Computed values

HSE06 predicts that Cs3Pb2NpS6 [C2/m] has a theoretical smallest direct gap of 1.47 eV.

HSE06 gives monoclinic sodium plutonium titanium selenide Na2Pu2TiSe6 [C2/m] a theoretical smallest direct gap of 1.16 eV.

HSE06 predicts that orthorhombic PZT 60/40 [Cmm2] has a theoretical smallest direct gap of 4.00 eV, a theoretical SOC-corrected band gap of 3.11 eV and a theoretical direct band gap with SOC of 3.73 eV.

HSE06 predicts that TlPb2PuBr8 [P2/m] has a theoretical smallest direct gap of 2.84 eV.

HSE06 gives Eu(HF)(BF4)2F [P21/m] a theoretical smallest direct gap of 4.61 eV.

HSE06 predicts that triclinic C12H28Cs2MgN12O22 [P-1] has a theoretical smallest direct gap of 6.08 eV and a theoretical SOC-corrected band gap of 6.06 eV.

HSE06 gives Cs2PbO3 [Cmcm] a theoretical smallest direct gap of 2.89 eV, a theoretical SOC-corrected band gap of 2.88 eV and a theoretical direct band gap with SOC of 2.90 eV.

GW (G0W0@r²SCAN) predicts that tetragonal silver aluminum selenide [P42/m] has a theoretical smallest direct gap of 4.39 eV, a quasi-particle pole strength at the valence band top of 0.78, a quasiparticle renormalization factor Z at the CBM of 0.81, a theoretical SOC-corrected band gap of 3.87 eV and a theoretical direct band gap with SOC of 4.37 eV. As measured, AgAlSe2 (I-42d) has a band gap of 2.55 eV. As measured, AgAlSe2 (chalcopyrite, I-42d) has a band gap of 2.55 eV.

HSE06 predicts that trigonal cesium sodium neptunium chloride CsNaNpCl6 [P-31c] has a theoretical smallest direct gap of 3.76 eV.

HSE06 gives monoclinic KCmW2O8 [C2/c] a theoretical smallest direct gap of 4.97 eV and a theoretical SOC-corrected band gap of 4.24 eV.

HSE06 gives monoclinic Ca2MgPoO6 [P21/c] a theoretical smallest direct gap of 3.47 eV, a theoretical SOC-corrected band gap of 3.32 eV and a theoretical direct band gap with SOC of 3.50 eV.

HSE06 gives sodalite-type Mg4P6N12S a theoretical smallest direct gap of 6.45 eV and a theoretical SOC-corrected band gap of 6.35 eV.

HSE06 predicts that monoclinic calcium lead fluoride Ca2PbF8 [C2/m] has a theoretical smallest direct gap of 4.78 eV, a theoretical SOC-corrected band gap of 4.80 eV and a theoretical direct band gap with SOC of 4.80 eV.

HSE06 gives CsCmS4 [P4/nbm] a theoretical smallest direct gap of 2.42 eV and a theoretical SOC-corrected band gap of 2.06 eV.

HSE06 predicts that rhombohedral zirconium titanium selenide Zr3TiSe8 [R-3m] has a theoretical smallest direct gap of 0.59 eV, a theoretical SOC-corrected band gap of 0.41 eV and a theoretical direct band gap with SOC of 0.41 eV.

HSE06 gives triclinic Ag2AsPS4 [P1] a theoretical smallest direct gap of 2.91 eV and a theoretical SOC-corrected band gap of 2.72 eV.

HSE06 gives A-type yttrium oxide a theoretical smallest direct gap of 6.03 eV and a theoretical SOC-corrected band gap of 5.75 eV. As measured, Y2O3 (Ia-3) has a band gap of 5.6 eV (approximate).

HSE06 predicts that orthorhombic TaIBr3 [Immm] has a theoretical smallest direct gap of 1.89 eV, a theoretical SOC-corrected band gap of 1.79 eV and a theoretical direct band gap with SOC of 1.79 eV.

HSE06 gives orthorhombic phosphorus heptabromide [Pnma] a theoretical smallest direct gap of 2.41 eV and a theoretical SOC-corrected band gap of 2.33 eV.

HSE06 predicts that SrAgCuSe2 [C2/m] has a theoretical smallest direct gap of 1.29 eV and a theoretical SOC-corrected band gap of 1.27 eV.

HSE06 predicts that triclinic thallium cobalt iron fluoride TlCoFeF6 [P-1] has a theoretical smallest direct gap of 2.78 eV and a theoretical SOC-corrected band gap of 2.76 eV.

HSE06 gives orthorhombic calcium aluminum antimonide Ca3AlSb3 [Pnma] a theoretical smallest direct gap of 0.76 eV, a theoretical SOC-corrected band gap of 0.56 eV and a theoretical direct band gap with SOC of 0.56 eV. Experimentally, it has a band gap of 0.65 eV.

HSE06 predicts that hexagonal rubidium osmium oxide RbOsO3 [P63/mmc] has a theoretical smallest direct gap of 2.19 eV.

HSE06 predicts that monoclinic sodium erbium thulium oxide Na3Er2TmO6 [C2/m] (remark: 4f levels left out) has a theoretical smallest direct gap of 5.89 eV.

GW (G0W0@HSE06) predicts that FeSi-type RuSi [P213] has a theoretical smallest direct gap of 0.74 eV, a quasi-particle pole strength at the valence band top of 0.78, a quasiparticle renormalization factor Z at the CBM of 0.76, a theoretical SOC-corrected band gap of 0.52 eV and a theoretical direct band gap with SOC of 0.66 eV. Measurements on it find a band gap of 0.31 eV (activated resistivity).

HSE06 predicts that FeInNpO6 [P42nm] has a theoretical smallest direct gap of 2.88 eV.

HSE06 gives hexagonal strontium nickelate [P63mc] a theoretical smallest direct gap of 3.24 eV and a theoretical SOC-corrected band gap of 3.06 eV.

r²SCAN+rVV10 predicts that BaLaNiS3 [Cmcm] has a theoretical smallest direct gap of 0.52 eV.

r²SCAN+U predicts that rhombohedral NiP2O7 [R-3] has a theoretical smallest direct gap of 1.55 eV.

HSE06 predicts that LiBiIn4S8 [R3m] has a theoretical smallest direct gap of 1.60 eV, a theoretical SOC-corrected band gap of 0.70 eV and a theoretical direct band gap with SOC of 1.61 eV.

HSE06 predicts that rhombohedral cerium actinium oxide CeAc3O6 [R-3] has a theoretical smallest direct gap of 1.87 eV.

r²SCAN+rVV10 predicts that rhombohedral SrZnAsCl [R-3m] has a theoretical smallest direct gap of 0.91 eV.